Calculated properties

## Pb$_2$CdSn$_2$S$_5$ [No. 160]
evGW0@r²SCAN results
theoretical E$_g$^dir: 0.452 eV

## CsNaBr$_2$ [No. 129]
mTASK results
theoretical E$_g$^dir: 8.558 eV

## Al$_4$Si$_3$GeO$_{14}$ [No. 166], in the unit cell of Sc$_4$Si$_3$GeO$_{14}$
GW (G0W0@PBE) results
theoretical E$_g$^dir: 4.727 eV
optical transition energy (median): 12.95 eV

## CH$_7$F$_5$N$_6$O$_2$S [No. 2], 2 GPa
HSE06+D3(BJ) results
theoretical E$_g$^dir: 4.834 eV

## In$_4$GeP$_2$Te [No. 121]
r²SCAN results
theoretical E$_g$^dir: 0.299 eV

## GaS [No. 166]
MN12-SX results
theoretical E$_g$^dir: 2.640 eV
observed: GaS (3-layer polytype, R-3m): band gap = 2.55 eV (film, room-temperature photoluminescence)

## Sr$_2$Ga$_2$Se$_5$ [No. 46]
GW (G0W0@r²SCAN) results
theoretical E$_g$^dir: 1.081 eV

## Mg8SeTe7 [Fmm2]
r²SCAN results
theoretical E$_g$^dir: 2.933 eV

## Bi$_{12}$ZrO$_{20}$ [No. 197]
GW (G0W0@PBEsol) results
theoretical E$_g$^dir: 3.590 eV

## Al$_3$B$_2$As$_5$ [No. 44], in the unit cell of Ga$_3$B$_2$As$_5$
HSE results
theoretical E$_g$^dir: 1.505 eV

## In$_2$Al$_5$P$_5$Sb$_2$ [No. 160], [11$\bar{2}$0] axis strained uniaxially by +3%
HSE results
theoretical E$_g$^dir: 0.965 eV
ΔE vs. the undeformed cell: 6.787 meV per atom
stress along the uniaxial loading direction (positive for tension): 2.972 GPa

## Al$_4$InGaP$_4$As$_2$ [No. 8], ε = +4.5% along [001], all other strain components zero
HSE results
theoretical E$_g$^dir: 2.155 eV

## C2F6Hg2O6Se2 [P-1], at 1.5 GPa
DD-r²SCANH results
theoretical E$_g$^dir: 5.860 eV

## Al$_2$B$_2$P$_3$As [No. 156]
rSCAN results
theoretical E$_g$^dir: 0.561 eV

## C6Cl4O2 [P21/c], +4.5% biaxial strain in the (001) plane
r²SCAN+D4 results
theoretical E$_g$^dir: 1.779 eV

## K$_3$Cd$_2$F$_7$ [No. 139], in the unit cell of K$_3$Zn$_2$F$_7$
HSE results
theoretical E$_g$^dir: 7.113 eV
optical transition energy (median): 17.63 eV